Calculated properties

We ran PBE on Mn₂SSe (space group R3̄m) (+4.5% biaxial strain in the (0001) plane) and found that its volume is 19.1 Å³/atom. When AuCu3-type YIn3 (space group Pm-3m) is calculated with LDA, the density of states N(E) averaged over approximately EF ± 0.2 eV is 0.467 states/eV per atom, the polycrystalline shear modulus in the Voigt-Reuss-Hill approximation is 32.30 GPa, the Hill-averaged Young's modulus is 84.12 GPa, the elastic stiffness constant C11 is 111.1 GPa, the elastic stiffness constant C12 is 50.78 GPa and the elastic stiffness constant C44 is 33.81 GPa. We ran PBEsol on HfTa3NbC5 (space group I4mm) (-1.5% biaxial strain in the (100) plane) and found that its density of states N(E) averaged over approximately EF ± 0.2 eV is 0.302 states/eV per atom, its E_strained − E_unstrained is 11.04 meV/atom and its mean in-plane stress σ∥ (positive = tensile) is -10.68 GPa. When InAlO₃ (space group P6₃/mmc) is calculated with PBEsol, the a-axis lattice constant is 3.256 Å, the lattice parameter c is 11.91 Å, the density is 5.767 g/cm³ and the mean nearest-neighbor separation is 1.940 Å. When Ge₂C₃ (space group R3m) (-2.25% biaxial strain in the (0001) plane) is calculated with r2SCAN+rVV10, the density of states N(E) averaged over approximately EF ± 0.2 eV is 0.115 states/eV per atom, the E_strained − E_unstrained is 15.90 meV/atom and the mean in-plane stress σ∥ (positive = tensile) is -10.40 GPa. We ran PBE+U on Fe₃Tl₃Ge₂O₇ (space group P1̄) and found that its volume is 22.9 Å³/atom. When NaAuH2O2 (space group Pm) is calculated with PBE+D4, the density of states N(E) averaged over approximately EF ± 0.2 eV is 0.110 states/eV per atom. When InAlZnO₄ (space group R3m) (+2% biaxial strain in the (0001) plane) is calculated with LDA (remark: doubtful), the directionally averaged hole effective mass (harmonic mean) is 2.027 mₑ. We ran r²SCAN on InB₃Sb₄ (space group R3m) and found that its density of states N(E) averaged over approximately EF ± 0.2 eV is 0.291 states/eV per atom. We ran HSE06 on CaPbZr₂O₆ (space group Pmm2) and found that its calculated direct band gap is 4.586 eV. We ran PET-OMat-S (machine-learned potential) on InAlP₂ (space group P4̄m2) and found that its elastic stiffness constant C44 is 49.04 GPa, its Poisson's ratio from the Hill-averaged bulk and shear moduli is 0.275, its Vickers hardness HV from an empirical formula is 5.673 GPa, its polycrystalline longitudinal elastic wave velocity vl is 5.793 km/s, its aggregate shear-wave velocity VS is 3.226 km/s and its Debye temperature from elastic constants is 373.8 K. When B1 ZnO (-1.6% biaxial strain in the (001) plane) is calculated with PBE+D3(BJ), the effective mass of electrons is 0.18 mₑ. When unstrained ZnO (P63mc) is measured, the electron mass is 0.26 m_e. We ran PET-OMAD-S (machine-learned potential) on InAl₄P₂As₃ (space group R3m) (+2% uniaxial strain along [0001]) and found that its volume is 23.1 Å³/atom. We ran LAK on Pb₄C₃Ge (space group P3m1) and found that its density of states N(E) averaged over approximately EF ± 0.2 eV is 0.302 states/eV per atom. We ran PBEsol on C15 ZrV2 (space group Fd-3m) and found that its Poisson's ratio from the Hill-averaged bulk and shear moduli is 0.457, its polycrystalline longitudinal elastic wave velocity vl is 5.019 km/s, its aggregate shear-wave velocity VS is 1.418 km/s and its Debye temperature from elastic constants is 191.4 K. Experiment gives ZrV2 (Fd-3m) a Debye temperature of 219 K (Laves phase, calorimetric). When TiO₂ (space group Fd3̄m) (+2.4% biaxial strain in the (001) plane) is calculated with PBEsol, the εs is 7.4. As measured, unstrained TiO2 (rutile, P42/mnm) has a static permittivity of 173 (single crystal, along the principal crystal axis). We ran PBEsol on VTaO₄ (space group P4̄m2) and found that its formation enthalpy is -2.51 eV/atom. We ran LDA on CrReCo₂P₂ (space group Pmn2₁) and found that its near-EF spin polarization is 17.50 % and its maximum site-projected spin moment is 1.611 Bohr magnetons. We ran PBE on an isolated sheet of AuGaSSe and found that its density of states N(E) averaged over approximately EF ± 0.2 eV is 0.586 states/eV per atom. When Ge₃Si₁₃ (space group Cm) (+2% uniaxial strain along [100], other dimensions held) is calculated with PBE, the calculated electronic band gap is 0.46 eV. When PbSi (space group I4̄m2) (on the lattice of PbGa) is calculated with PBE, the mean nearest-neighbor separation is 2.985 Å and the mean bond length between the Si site and its 6 nearest neighbours is 3.068 Å. We ran BLYP on cubic K2SiF6 (space group Fm-3m) (+0.8% uniaxial strain along [001]) (remark: doubtful) and found that its directionally averaged hole effective mass (harmonic mean) is 5.284 mₑ. When L12 TiZn₃ (space group Pm3̄m) is calculated with PBE, the volume is 15.1 Å³/atom. As measured, it has a volume of 15.20 Å³/atom (diffraction). When K₂ClBr (space group Cm) is calculated with r²SCAN, the formation enthalpy is -2.15 eV/atom. We ran PET-OMAD-S (machine-learned potential) on rhombohedral perovskite KNbO₃ (-0.8% uniaxial strain along [11-20]) (remark: without LO-TO splitting) and found that its highest phonon wavenumber at q = 0 (without LO–TO splitting) is 564 cm^-1. Measurements on unstrained KNbO3 (R3m) find a highest zone-centre phonon of 600 cm⁻¹ (A1(TO) frequency). When Bi₂FeAlO₆ (space group C2/m) (at 8 GPa) is calculated with PBEsol, the a-axis lattice constant is 5.356 Å, the b lattice parameter is 5.248 Å, the lattice parameter c is 7.490 Å, the density is 9.416 g/cm³, the mean nearest-neighbor separation is 1.953 Å and the minimum first-shell distance around Al is 1.855 Å. We ran GW (G₀W₀@PBE) on zinc-blende CdS (space group F-43m) (+2% uniaxial strain along [001], other dimensions held) and found that its calculated direct band gap is 1.852 eV. When unstrained CdS (sphalerite, F-43m) is measured, the band gap is 2.42 eV (298 K). We ran PBE+D3 on La6ZnSiC2 (space group P4/mmm) and found that its formation enthalpy is -0.11 eV/atom. We ran PBEsol on HfNbCr₂Mo₄ (space group P4/mmm) (+2% uniaxial strain along [001], other dimensions held) and found that its E_strained − E_unstrained is 6.584 meV/atom and its uniaxial normal stress (compression negative) is 7.252 GPa. When TaWC₂ (space group R3̄m) is calculated with PBE, the a-axis lattice constant is 3.137 Å, the lattice parameter c is 15.29 Å, the density is 14.87 g/cm³ and the mean nearest-neighbor separation is 2.209 Å. When YSc2In3N6 (space group Cm) is calculated with MACE-MPA-0 (machine-learned potential), the bulk modulus K is 159 GPa. We ran PBEsol on MgZn₃O₄ (space group Pmm2) (+1.6% uniaxial strain along [100]) and found that its effective mass of electrons is 0.21 mₑ.